hexagonal tungsten silicide (space group P6₄22), (0001) surface plane, 8.9 Å thick; DFT (PBE); work function 4.33 eV; vs experiment: WSi2 (I4/mmm): work function = 4.7 eV (300 K)
MoW₂Si₆ (space group Fmmm), (100) surface plane, 4.5 Å thick; WC; work function 4.49 eV
Pd2Si (space group P-62m), (10-10) surface, 22.6 Å film; DFT (PBE); work function 4.68 eV; vs experiment: Pd2Si (P-62m): work function = 5.1 eV
NiTiSi₂ (space group Pmn2₁), (100) surface plane, 3.8 Å thick; r2SCAN meta-GGA; work function 4.56 eV
γ-titanium monoaluminide, (110) surface plane, 14.0 Å thick; DFT (PBE); work function 4.05 eV
2H-tantalum disulphide, freestanding sheet, N = 3 layers; r2SCAN+D3(BJ); work function 6.11 eV; vs experiment: TaS2 (P63/mmc): work function = 5.6 eV
MgIn5 (space group P-62m), (10-10) surface, 5.0 Å film; r2SCAN meta-GGA; work function 4.13 eV
BiAuAsBr (space group R3m), freestanding sheet, N = 3 layers; DFT-LDA (remark: doubtful); work function 5.75 eV